First-principles data

[PBEsol] wurtzite CdSe (P63mc), -2% biaxial strain in the (10-10) plane (remark: without LO-TO splitting): highest zone-center phonon frequency = 191 cm-1
[HSE06] Ti2Ir2BiSb (P-4m2), on the lattice of Hf2Ir2BiSb (remark: without LO-TO splitting): highest zone-center phonon frequency = 242 cm-1
[r²SCAN] KMg₂Cd₂P₃ (R3̄m, #166), same cell size and shape as KMg₂Cd₂As₃ (remark: without LO-TO splitting): highest zone-center phonon frequency = 372 cm-1
[r2SCAN+D3(BJ)] TaWS2Se2 (P3m1), +1% biaxial strain in the (0001) plane (remark: without LO-TO splitting): highest zone-center phonon frequency = 405 cm-1
[r²SCAN] Eu2O2Se (P-3m1), -3% uniaxial strain along [11-20] (remark: without LO-TO splitting): highest zone-center phonon frequency = 406 cm-1
[HSE06] Ti3AlC (Pm-3m), +2.4% biaxial strain in the (001) plane, other dimensions held (remark: without LO-TO splitting): highest zone-center phonon frequency = 710 cm-1
[HSE06] Sc₂Co₃Ga (R3̄m, #166), 5 GPa (remark: without LO-TO splitting): highest zone-center phonon frequency = 386 cm-1
[HSE06] MgRuNiAl (F4̄3m, #216) (remark: without LO-TO splitting): highest zone-center phonon frequency = 356 cm-1
[HSE06] AcSCl (F4̄3m, #216), biaxial ε∥ = +0.5%, (111) plane (remark: without LO-TO splitting): highest zone-center phonon frequency = 220 cm-1
[r²SCAN] Ga₂Al₃PBi₄ (R3m, #160) (remark: without LO-TO splitting): highest zone-center phonon frequency = 407 cm-1
[HSE06] MgHf₂Rh (P4mm, #99), 6 GPa (remark: without LO-TO splitting): highest zone-center phonon frequency = 309 cm-1
[HSE06] VPd₂Au (P4/mmm, #123), under uniaxial strain of +1.5% in the [100] direction, other dimensions fixed (remark: without LO-TO splitting): highest zone-center phonon frequency = 257 cm-1
[PET-OMat-S (machine-learned potential)] Cu₂ZrP₂ (P3̄m1, #164) (remark: without LO-TO splitting): highest zone-center phonon frequency = 328 cm-1
[MACE-MPA-0 (machine-learned potential)] WMo₃N₄ (P3̄m1, #164) (remark: without LO-TO splitting): highest zone-center phonon frequency = 616 cm-1
[r²SCAN] PtRh₂Cd (Cmmm, #65) (remark: without LO-TO splitting): highest zone-center phonon frequency = 234 cm-1
[HISS] Ba₃Mg₃AsP₂H₃ (R3, #146) (remark: without LO-TO splitting): highest zone-center phonon frequency = 1002 cm-1
[PBEsol] CaAl₂O₄ (P2₁/m, #11), [100] axis strained uniaxially by +2.4% (remark: without LO-TO splitting): highest zone-center phonon frequency = 744 cm-1
[HISS] YScCS (P-6m2) (remark: without LO-TO splitting): highest zone-center phonon frequency = 622 cm-1
[MACE-MPA-0 (machine-learned potential)] FeCo₂AlC (P4/mmm, #123), biaxial ε∥ = +2%, (100) plane (remark: without LO-TO splitting): highest zone-center phonon frequency = 601 cm-1
[PBEsol+SOC] BaSrAg₂P₂ (P3̄m1, #164), biaxial ε∥ = -2.4%, (0001) plane (remark: without LO-TO splitting): highest zone-center phonon frequency = 274 cm-1
[HSE06] Zn₃Ge (Pm3̄m, #221) (remark: without LO-TO splitting): highest zone-center phonon frequency = 154 cm-1
[PET-OMAD-S+D3(BJ) (machine-learned potential)] Sb₂S₂Te (R3̄m, #166) (remark: without LO-TO splitting): highest zone-center phonon frequency = 267 cm-1
[MACE-MPA-0 (machine-learned potential)] SrAlGaSe₄ (Ama2, #40) (remark: without LO-TO splitting): highest zone-center phonon frequency = 365 cm-1
[PBEsol] MnCo₂Sn₃ (Cmmm, #65) (remark: without LO-TO splitting): highest zone-center phonon frequency = 271 cm-1
[HSE06+D3] β-InSe (P6₃/mmc, #194), [11̄00] axis strained uniaxially by +1% (remark: without LO-TO splitting): highest zone-center phonon frequency = 228 cm-1; vs experiment: unstrained InSe (P63/mmc): highest zone-centre phonon 226.7 cm⁻¹ (single crystal, Raman)
[SevenNet-0 (machine-learned potential)] LaYPt₂ (Amm2, #38) (remark: without LO-TO splitting): highest zone-center phonon frequency = 122 cm-1
[PBEsol] MnP-type WP, biaxial ε∥ = +2%, (010) plane (remark: without LO-TO splitting): highest zone-center phonon frequency = 402 cm-1
[PBEsol] Sr₂CaGaN₃ (P4/mmm, #123) (remark: without LO-TO splitting): highest zone-center phonon frequency = 808 cm-1
[PET-MAD-S 1.6 (machine-learned potential)] NbTaW2Mo4 (P4/mmm) (remark: without LO-TO splitting): highest zone-center phonon frequency = 243 cm-1
[HSE06] HfZrAu₈ (P4/m, #83) (remark: without LO-TO splitting): highest zone-center phonon frequency = 179 cm-1
[PBEsol] Al₄PAs₂Sb (P4̄2m, #111), [110] axis strained uniaxially by -1.2% (remark: without LO-TO splitting): highest zone-center phonon frequency = 390 cm-1
[PET-OMAD-S (machine-learned potential)] In₃PS₃ (Cm, #8) (remark: without LO-TO splitting): highest zone-center phonon frequency = 347 cm-1